Compound & Symmetry & Case & Method & Volume [Å³/atom] & measured \\
\hline
monoclinic Ga$_2$RuO$_5$ & C2/c, No. 15 & - & DFT-r2SCAN & 10.2 & - \\
monoclinic Cs$_2$HgS$_2$ & C2/m, No. 12 & - & r²SCAN+rVV10 & 41.6 & - \\
orthorhombic BaTaAg & Cmmm, No. 65 & - & DFT-r2SCAN & 30.5 & - \\
monoclinic Sr$_4$NiO$_5$ & C2/m, No. 12 & no spin & r²SCAN+U & 15.3 & - \\
trigonal MgTi$_2$CN$_2$ & P$\bar{3}$m1, No. 164 & - & DFT-r2SCAN & 9.9 & - \\
tetragonal Mn$_4$Ir$_2$Ga$_2$C & P4/mmm, No. 123 & - & DFT-r2SCAN & 13.6 & - \\
rhombohedral FePd$_3$GaAl$_3$ & R3m, No. 160 & - & DFT-r2SCAN & 13.8 & - \\
SrV3NSe4 & Pmmn & - & DFT-r2SCAN & 20.2 & - \\
YNi2 & Cmcm & - & DFT-r2SCAN & 15.9 & YNi2 (Fd-3m): volume 15.36 Å³/atom (diffraction) \\
NaMoO2 & R-3m & - & DFT-r2SCAN & 10.5 & - \\
monoclinic Tl$_3$Lu$_2$CuCd$_3$Zn$_3$Mn$_2$S$_{13}$ & Cm, No. 8 & - & DFT-r2SCAN & 22.9 & - \\
rhombohedral YZnAsO & R$\bar{3}$m, No. 166 & - & r²SCAN+rVV10 & 17.2 & - \\